{"formula": "tetragonal Ba2AuIrO6", "sg": "I4/m", "xc": "r2SCAN", "largest atomic moment [μB]": 0.82, "magnetisation [T]": 0.00, "lead of parallel spins over the best other order [meV per magnetic atom]": -22}
{"formula": "hexagonal ErPtAl", "sg": "P-62m", "xc": "PBE", "remark": "4f moments left out", "net magnetic moment [μB per atom]": 0.00}
{"formula": "monoclinic La2FeCrO6", "sg": "P2_1/c", "xc": "r2SCAN", "shear modulus [GPa]": 87, "Young's modulus [GPa]": 224}
{"formula": "hexagonal Rb3VF5", "sg": "P6_3/mcm", "xc": "r2SCAN+U", "volume [Å³ per atom]": 17.9}
{"formula": "trigonal MnScZrF9", "sg": "P3m1", "xc": "PBEsol", "formation energy [eV per atom]": -3.43}
{"formula": "Pd3Si4Br22", "sg": "P-1", "xc": "r2SCAN+rVV10", "formation energy [eV per atom]": -0.70}
{"formula": "hexagonal Mg2PbN", "sg": "P6_3/mmc", "xc": "r2SCAN", "shear modulus [GPa]": 24, "Young's modulus [GPa]": 65}
{"formula": "trigonal Rb2BaC4", "sg": "P-3m1", "xc": "HSE06", "calculated band gap [eV]": 4.37}
{"formula": "rhombohedral Li3OF", "sg": "R-3m", "xc": "a learned potential, on a structure that the potential relaxed and DFT didn't", "volume by a learned potential, on a structure that it relaxed and DFT didn't [Å³ per atom]": 9.51, "formation energy by a learned potential, on a structure that it relaxed and DFT didn't [eV per atom]": -2.483, "energy above rivals by a learned potential, on a structure that it relaxed and DFT didn't [meV per atom]": 60}
{"formula": "CaGdRu2O6", "sg": "Pmn21", "xc": "r2SCAN", "largest atomic moment [μB]": 6.84, "magnetisation [T]": 0.40, "size of the spin polarisation at Fermi level [%]": 100, "lead of parallel spins over the best other order [meV per magnetic atom]": -5}
{"formula": "monoclinic CaBeF4", "sg": "P2_1/c", "xc": "r2SCAN", "volume [Å³ per atom]": 11.2}
{"formula": "cubic Ti3HgO", "sg": "Pm-3m", "xc": "PBEsol", "volume [Å³ per atom]": 14.0}
{"formula": "rhombohedral Sr2LuTaO6", "sg": "R-3", "xc": "r2SCAN", "formation energy [eV per atom]": -3.47}
{"formula": "Rb2Sr4PbBi2", "sg": "P-3m1", "xc": "HSE06", "calculated band gap [eV]": 0.71}
{"formula": "Cr5Ge3", "sg": "I4/mcm", "xc": "r2SCAN", "shear modulus [GPa]": 53, "Young's modulus [GPa]": 131}
{"formula": "orthorhombic KMnCl3", "sg": "Pnma", "xc": "r2SCAN+rVV10", "formation energy [eV per atom]": -1.96, "expt.": "KMnCl3 (phase not stated): formation enthalpy -223.4 kcal/mol (298 K, solution calorimetry)"}
{"formula": "cubic Pb2InTaO6", "sg": "Fm-3m", "xc": "r2SCAN+rVV10", "density [g/cm³]": 9.79, "energy above competing phases [meV/atom]": 60, "cohesive energy [eV/atom]": 5.52}
{"formula": "tetragonal Pt5AgP", "sg": "P4/mmm", "xc": "r2SCAN", "shear modulus [GPa]": 57, "Young's modulus [GPa]": 158}
{"formula": "Eu3GeS4Br2", "sg": "R3", "xc": "r2SCAN+rVV10", "calculated least direct gap [eV]": 0.54}
{"formula": "tetragonal WOF4", "sg": "I4", "xc": "r2SCAN+U+rVV10", "calculated least direct gap [eV]": 5.35}
{"formula": "cubic Pb3Al2O5Cl2", "sg": "I2_13", "xc": "HSE06", "calculated band gap [eV]": 3.81}
{"formula": "tetragonal K3NbSe4", "sg": "P-42_1c", "xc": "PBE", "formation energy [eV per atom]": -1.12}
{"formula": "trigonal La2OSe2", "sg": "P-3m1", "xc": "HSE06", "calculated band gap [eV]": 2.59}
{"formula": "tetragonal Ho2Pd2Pb", "sg": "P4/mbm", "xc": "r2SCAN", "volume [Å³ per atom]": 22.0, "expt.": "volume 21.76 Å³/atom (diffraction)"}
{"formula": "MnPtAs", "sg": "P4/nmm", "xc": "r2SCAN", "density [g/cm³]": 10.88, "energy above competing phases [meV/atom]": 311, "cohesive energy [eV/atom]": 4.25, "states at Fermi level [per eV per atom]": 0.37}
{"formula": "triclinic Co2O3", "sg": "P-1", "xc": "r2SCAN+U", "largest atomic moment [μB]": 2.98, "magnetisation [T]": 0.00, "lead of parallel spins over the best other order [meV per magnetic atom]": -22}
{"formula": "hexagonal ThCuGe", "sg": "P6_3/mmc", "xc": "r2SCAN", "volume [Å³ per atom]": 20.9}
{"formula": "orthorhombic Cs3Er2Sb3", "sg": "Cmcm", "xc": "r2SCAN", "volume [Å³ per atom]": 44.2}
{"formula": "rhombohedral Ta2Ni9Zn", "sg": "R-3m", "xc": "r2SCAN", "density [g/cm³]": 11.34, "cohesive energy [eV/atom]": 5.19, "states at Fermi level [per eV per atom]": 0.286}
{"formula": "tetragonal BeCoO2", "sg": "I-42d", "case": "double counting: following, kelvin: 600", "xc": "PBEsol+DMFT at 600 K", "magnetic ions' share of the states at the poorer edge of the gap by DMFT, taken as 0 if there is no gap or a wide band sets it [%]": 88, "mean lasting moment of the Co atoms by DMFT [μB]": 2.8}
{"formula": "triclinic S3O4Cl4", "sg": "P1", "xc": "rev-vdW-DF2", "density [g/cm³]": 1.97}
{"formula": "cubic ScZrCoNi", "sg": "F-43m", "xc": "PBE", "net magnetic moment [μB per atom]": 0.07}